## Pd₂Sr₂Ge in No. 43
DFT-r2SCAN results
V/N: 23.9 A^3/atom

## InCuRb₂Cl₆ in No. 9, no spin
HSEsol results
V/N: 26.2 A^3/atom

## Pb₇TaS₂ in No. 187
r2SCAN+rVV10 results
V/N: 26.8 A^3/atom

## olivine-type SnMg₂S₄
DFT-r2SCAN results
V/N: 21.9 A^3/atom

## Sn₃La₅ in No. 193
r2SCAN+rVV10 results
V/N: 34.2 A^3/atom

## U₂Si in No. 63, no spin
DFT-r2SCAN results
V/N: 19.3 A^3/atom

## ScCsTe₂ in No. 122
r2SCANh results
V/N: 45.9 A^3/atom

## Ti₂Sc₂As₃ in No. 199
DFT-PBEsol results
V/N: 17.1 A^3/atom

## CsTl2CrTe3 in P1
DFT-r2SCAN results
V/N: 36.9 A^3/atom

## Al₃O₄F in No. 63
DFT-r2SCAN results
V/N: 10.1 A^3/atom

## RuNiKF₆ in No. 1
DFT-r2SCAN results
V/N: 15.5 A^3/atom

## MnWB in No. 127, no spin
DFT-r2SCAN results
V/N: 10.5 A^3/atom

## W in Im-3m
DFT-r2SCAN results
V/N: 16.0 A^3/atom
observed: volume 15.85 Å³/atom (diffraction)

## AuLiO₂ in No. 71
r2SCAN+rVV10 results
V/N: 12.4 A^3/atom

## FeVO4 in C2
r2SCAN+U results
V/N: 11.4 A^3/atom
observed: FeVO4 (Cmcm): volume 11.86 Å³/atom (diffraction)

## kosmochlor (CrNaSi₂O₆)
r2SCAN+rVV10 results
V/N: 10.4 A^3/atom
observed: volume 10.46 Å³/atom (diffraction)

## boron thiophosphate in No. 118
r2SCANh results
V/N: 20.1 A^3/atom
observed: BPS4 (I222): volume 22.15 Å³/atom (diffraction)

## Na2CrMn3As3 in C2/c
DFT-r2SCAN results
V/N: 19.6 A^3/atom

## SnFr₂As₂ in No. 72
DFT-r2SCAN results
V/N: 42.1 A^3/atom

## Be₂Co₃P in No. 19, no spin
DFT-r2SCAN results
V/N: 9.2 A^3/atom

## PbPd₂Tm₂ in No. 127
DFT-PBE results
V/N: 22.1 A^3/atom
observed: volume 21.30 Å³/atom (diffraction)

## Be₃Co in No. 156
DFT-r2SCAN results
V/N: 8.1 A^3/atom

## bismuth cobaltate in No. 62, no spin
r2SCAN+U results
V/N: 10.9 A^3/atom

## MgMoO₄·H₂O in No. 2
DFT-r2SCAN results
V/N: 11.8 A^3/atom
observed: volume 11.79 Å³/atom (diffraction)

## Ca₂Cs₂TeO₆ in No. 12
DFT-r2SCAN results
V/N: 18.7 A^3/atom

## NiF4 in C2/m
DFT-r2SCAN results
V/N: 11.3 A^3/atom

## Pb2OF4 in C2/c
DFT-r2SCAN results
V/N: 18.4 A^3/atom

## cubic perovskite SrCoO3 in Pm-3m
r2SCAN+U results
V/N: 11.2 A^3/atom
observed: volume 11.23 Å³/atom (diffraction)

## NiHfP in No. 187
DFT-r2SCAN results
V/N: 14.3 A^3/atom

## BaKSi₄ in No. 20
DFT-r2SCAN results
V/N: 24.9 A^3/atom

## PaInRb₂O₅ in No. 46
DFT-r2SCAN results
V/N: 18.1 A^3/atom

## yttrium monobromide in No. 11
r2SCAN+D4 results
V/N: 30.2 A^3/atom